Calculated properties

crystal  symmetry  system  theory  remark  mean atomic volume [Å³/atom]  measured
orthorhombic NiPtCoFe  Pmmm, no. 47  ε_[010] = -1.5%, uniaxial  MACE-MPA-0 (machine-learned potential)  -  12.6  -
In4PbTe3  I4/mcm  -  DFT (r2SCAN)  -  31.4  -
Na2LiAlF6  Fm-3m  -  DFT (r2SCAN)  -  10.7  Na2LiAlF6 (P21/c): volume = 10.63 Å³/atom (293 K, diffraction)
FeB-type titanium monosilicide  -  -2.25% equibiaxial strain in (001)  DFT (PBE)  -  14.4  -
tetragonal RuTiLa2O6  P4/mmm, no. 123  -  DFT (PBEsol)  -  12.0  -
orthorhombic TaFeSe4  Cmmm, no. 65  -  DFT (PBE)  not the ground state  21.4  -
orthorhombic BaSi6N8  Imm2, no. 44  -  DFT (PBEsol)  -  12.0  -
orthorhombic tungstia  Pbca, no. 61  ε_[001] = +1%, uniaxial  DFT (PBE)  -  14.3  unstrained WO3 (P21/c): volume = 13.24 Å³/atom (diffraction)